V$_{5}$Ge (space group P-3c1, No. 165) was studied in r2SCAN, where its modulus of elasticity in shear equals 76 GPa and its E equals 202 GPa.
Within r2SCAN, an isolated Ca impurity in YZrRu$_{2}$ (space group P4/mmm, No. 123) is found to have a solution enthalpy ΔH$_{sol}$ of calcium of 0.97 eV, a calcium solution energy E$_{sol}$ at saturation of 0.97 eV and a volume change per Ca solute atom of -1.0 Å³.
Within r2SCAN, Ta$_{3}$Al$_{2}$N (221) (space group P4$_{1}$32, No. 213) is found to have a surface energy per unit area of 2.3 J m-2.
Within r2SCAN, Ga$_{2}$TeS$_{2}$ (space group Cc, No. 9) is found to have a formation energy per atom of -0.6 eV/atom.
Within r2SCAN, Nb$_{48}$BeSi$_{15}$ (space group P1, No. 1) is found to have a modulus of elasticity in shear of 77 GPa and an E of 204 GPa.
Within r2SCAN, Al$_{2}$SeS$_{2}$ (110) (space group Cc, No. 9) (remark: may be polar) is found to have a surface energy per unit area of 0.5 J m-2.
Within HSE06, Ba$_{16}$Cu$_{31}$InO$_{32}$ (space group C2/m, No. 12) is found to have a theoretical E$_{g}$ of 1.8 eV.
SrMg$_{3}$SnN$_{4}$ (space group Cm, No. 8) was studied in HSE06, where its formation energy per atom equals -0.6 eV/atom.
In experiments on KCl (Fm-3m), the ionisation energy is 8.72 eV (photoelectric threshold). rock-salt potassium chloride (100) (space group Fm-3m, No. 225) was studied in r2SCAN, where its ionisation energy equals 6.5 eV.
Within r²SCAN+rVV10, Ho$_{4}$Zr$_{3}$O$_{12}$ (space group P-1, No. 2) is found to have a modulus of elasticity in shear of 83 GPa and an E of 217 GPa.
Within r2SCAN, ScMoN$_{2}$ (space group C2/m, No. 12) is found to have a magnetic moment of 0.0 μB/atom.
Ba$_{2}$Ni$_{2}$Hg (space group Cmmm, No. 65) was studied in r2SCAN, where its average volume per atom equals 27 Å³ per atom.
The (110) surface of NdCu4Ag (space group F-43m) was studied in r²SCAN+rVV10, where its electron work function equals 3.8 eV.
Within r2SCAN, trigonal dititanium carbide (10-17) (space group R-3m, No. 166) is found to have an electron work function of 3.6 eV.
In the lab, GeTe (R3m) shows a shear modulus of 23.4 GPa (ultrasonic pulse-echo time of flight) and a Young's modulus of 50.9 GPa (resonant ultrasound spectroscopy at room temperature). Within r²SCAN+rVV10, α-germanium monotelluride (space group R3m, No. 160) is found to have a modulus of elasticity in shear of 29 GPa and an E of 68 GPa.
Within r2SCAN, a neutral missing oxygen atom in CaHgO$_{2}$ (space group R-3m, No. 166) is found to have a vacancy-induced change in total magnetic moment of 0.00 μ_B.
In the lab, TmP (Fm-3m) shows a density of 7.669 g/cm³ (X-ray). thulium phosphide (space group Fm-3m, No. 225) was studied in r2SCAN, where its crystal density equals 7.66 g/cc, its E$_{hull}$ (compound itself excluded from the hull) equals -282 meV atom⁻¹ and its density of states at the Fermi level equals 0.08 per eV per atom.
In$_{15}$RhSe$_{16}$S$_{8}$ (space group P1, No. 1) was studied in HSE06, where its theoretical E$_{g}$ equals 1.8 eV.
UTi3Tc4 (space group Pmmm) was studied in r2SCAN, where its largest local moment equals 0.66 μ_B, its magnetisation μ$_{0M}$ equals 0.00 T, its absolute DOS spin polarization at E$_{F}$ equals 0.00 % and its magnetic energy difference ΔE = E$_{other}$ − E$_{FM}$ (lowest-energy other order) equals -4 meV per magnetic atom.
Within r2SCAN, Mg$_{3}$Ag$_{6}$In (space group P2$_{1}$/m, No. 11) is found to have a magnetic moment of 0.0 μB/atom.
Within r2SCAN, Ca$_{2}$Pd$_{3}$ (space group Cmce, No. 64) is found to have a magnetic moment of 0.0 μB/atom.
In the lab, Ca2SnO4 (Pbam) shows a volume of 13.02 Å³/atom (diffraction). Within HSE06, calcium orthostannate (space group Pbca, No. 61) is found to have an average volume per atom of 14 Å³ per atom.
Ni$_{4}$Pt$_{5}$ (space group I4/mmm, No. 139) was studied in r2SCAN, where its magnetic moment equals 0.5 μB/atom.
Cu$_{2}$Cd$_{2}$In (11-20) (space group P-3m1, No. 164) was studied in r2SCAN, where its surface energy per unit area equals 0.9 J m-2.